DFT results

At the HSE06, as a correction to r²SCAN+U+rVV10 level, the (010) surface plane of monoclinic manganese(II) tungstate (MnWO4) in P2/c shows a HSE06 depth of the valence band maximum below the vacuum level of 6.47 eV and an electron affinity χ of the lowest-energy surface calculated with HSE06 of 3.19 eV. According to r²SCAN+rVV10, monoclinic caesium trifluoromethoxide (CsCOF3) in P2_1/c has a shear modulus G of 4 GPa and a Young modulus of 12 GPa. At the r²SCAN+rVV10 level, orthorhombic GeTe3 in Pmm2 shows a magnetization M of 0.00 Bohr magnetons per atom. According to DFT-r2SCAN, the (112) surface plane of tetragonal TiFePd6 in P4/mmm has an E_ads(H) from r2SCAN of -0.71 eV, an adsorption energy of CO calculated with the r²SCAN functional of -1.499 eV and a ΔE(H*) − ΔE(CO*) computed with r2SCAN of 0.79 eV. At the DFT-r2SCAN level, trigonal Nb2Ru in P-3m1 shows a B0 of 228 GPa. At the DFT-r2SCAN level, cubic ScHf3N4 in Pm-3m shows an average volume per atom of 11.5 Å^3/atom. According to DFT-r2SCAN, orthorhombic NbVO5 in Pnma has a magnetization M of 0.00 Bohr magnetons per atom. At the DFT-r2SCAN level, rhombohedral gadolinium oxyfluoride shows a formation energy of -4.11 eV per atom. Experimentally, it has a formation enthalpy of -1201 kJ/mol (powder, 298 K, oxide melt drop solution calorimetry). At the DFT-r2SCAN level, monoclinic RbTaO3 in C2/m shows an average volume per atom of 16.7 Å^3/atom. In experiments on it, the volume is 16.53 Å³/atom (diffraction). At the DFT-r2SCAN level, a neutral N vacancy in La3N2 in R-3m shows a vacancy-induced Δμ_tot of 0.00 Bohr magnetons. According to DFT-r2SCAN, the (10-14) surface plane of rhombohedral ThZr2Fe9 in R-3m has a workfunction of 3.51 eV. According to DFT-r2SCAN, the (01-12) surface plane of trigonal Zr3Co in P-3m1 has a specific surface energy of 1.49 J/m2. According to DFT-r2SCAN, tetragonal NiPt2 in I4/mmm has a formation energy of -0.12 eV per atom. According to DFT-r2SCAN, rhombohedral silver antimony selenide (AgSbSe2) in R-3m has an average volume per atom of 23.9 Å^3/atom. At the r²SCANh level, monoclinic Bi3InTa4O16 in P2 shows a calculated minimum direct band gap of 4.15 eV, a theoretical density of 8.91 g/cc and an energy relative to competing phases of 55 meV per atom. At the r²SCANh level, monoclinic Bi3InNb12O36 in Cm shows a calculated Eg (with SOC) of 3.43 eV, a theoretical density of 6.14 g/cc and an energy relative to competing phases of 32 meV per atom. According to DFT-HSE06, orthorhombic Cu4Te3Se in Pmn2_1 has a calculated bandgap energy of 0.00 eV. At the DFT-r2SCAN level, orthorhombic LiSr2Ga7 in C222 shows a shear modulus G of 38 GPa and a Young modulus of 92 GPa. At the DFT-r2SCAN level, the (10-11) surface plane of rhombohedral Cs2Pd(BrO3)6 in R-3 (on: cation) shows an E_ads(CO) on a metal or metalloid ion of -0.13 eV, an E_ads(H2O) on a metal or metalloid ion of -0.52 eV and a CO adsorption energy minus H2O adsorption energy on a metal/metalloid cation of 0.39 eV. According to DFT-PBEsol, the (10-11) surface of Ti2VMo2 in R-3m has a specific surface energy of 2.64 J/m2. According to r²SCAN+rVV10, orthorhombic Ba2PdH4 in Pnma has a formation energy of -0.65 eV per atom. According to DFT-r2SCAN, the (021) surface plane of orthorhombic ScZr2Ni in Cmcm (spin-restricted) has a specific surface energy of 1.79 J/m2. At the DFT-r2SCAN level, Ce3Ni2Ge7 in Cmmm shows an average volume per atom of 19.1 Å^3/atom. According to DFT-HSE06, GaNbO4 in C2/m has a formation energy of -2.44 eV per atom. At the r²SCAN+rVV10 level, the (211) surface plane of Cr3Si-type Mo3Sn shows a specific surface energy of 2.64 J/m2. At the DFT-HSE06 level, trigonal NaHo9Si6O26 in P3 (remark: 4f levels left out) shows a calculated minimum direct band gap of 6.21 eV and a calculated Eg (with SOC) of 6.20 eV. At the DFT-HSE06 level, orthorhombic HgBe2S3 in Fdd2 shows a calculated minimum direct band gap of 3.26 eV. At the DFT-r2SCAN level, α-silver metavanadate in C2/c shows a shear modulus G of 10 GPa and a Young modulus of 27 GPa. At the r²SCAN+U level, La8Cu7MnO24 in Pm-3m shows an average volume per atom of 11.4 Å^3/atom. According to DFT-r2SCAN, the (201) surface plane of cubic FePdSb6 in Pn-3 (spin-restricted) has a specific surface energy of 0.94 J/m2. At the DFT-r2SCAN level, rhombohedral Sc8Ti9PtB36 in R-3m shows an average volume per atom of 9.2 Å^3/atom. According to DFT-r2SCAN, monoclinic HfZr5N3 in C2/m has a B0 of 173 GPa.